Calculated properties

crystal, symmetry, system, method, remark, result, measured
B2 ZrPt, -, -, DFT-r2SCAN, -, formation energy -0.97 eV per atom, ZrPt (Cmcm): formation enthalpy = -190 kJ/mol
Mn5Fe5Si6, Amm2, -, "r²SCAN, with independent particles", -, film's extinction coefficient k at 365 nm 2.25; film's refractive index n at 365 nm 2.34, -
In4SbS8, Cm, -, r²SCAN+rVV10, the magnetic order is undecided, magnetic moment 0.08 μB per atom, -
Ba2BiNbO6, R-3, -, r²SCANh, -, formation energy -2.69 eV per atom, -
HgSiN2, Pna2_1, -, DFT-r2SCAN, -, volume 12.2 Å³ per atom, -
RbLiCrO4, P31c, -, DFT-r2SCAN, -, volume 16.4 Å³ per atom, RbLiCrO4 (P63): volume = 16.89 Å³/atom (diffraction)
MgGa2SiAs4, I-42m, -, DFT-r2SCAN, -, lattice thermal conductivity in its best direction at 300 K by the Boltzmann equation in r2SCAN 21.41 W/(m K), -
CaSb3O7, Pnma, -, "r²SCAN, from the Fermi surface", -, mean plasma frequency 1.44 eV, -
AlZr4N3, P6_3/mmc, "gap: HSE06, wavelength: 365, period: 100, width: 30, height: 150", "Meep, on PBEsol", -, wire-grid extinction ratio at 365 nm 18.0 dB; wire-grid transmittance at 365 nm 62 %, -
CdSiAsP, I212121, -, DFT-HSE06, -, "complexity factor of the holes in HSE06 1.0; hole mass in HSE06, in the lightest direction 0.27 mₑ; hole mass in HSE06, in the heaviest direction 0.53 mₑ; least vertical distance from the holes' band to the next, near its edge, in HSE06 0.14 eV; assured complexity factor of the holes in HSE06 1.0; assured density-of-states mass of the holes in HSE06 0.37 mₑ", -
Ag4Zn3, I4/mmm, -, "phonons alone in r²SCAN, at 300 K", -, "mean free path of electrons at 300 K 19.0 nm; phonon-limited resistivity at 300 K in r2SCAN, with any correction for spin-orbit coupling 4.97 μΩ cm", -
Mg2HgZnS4, I-42m, -, the Wannier-Mott model (on r²SCAN's masses and permittivity), by the Wannier-Mott model, calculated binding energy of the exciton that the optical gap counts 0.08 eV, -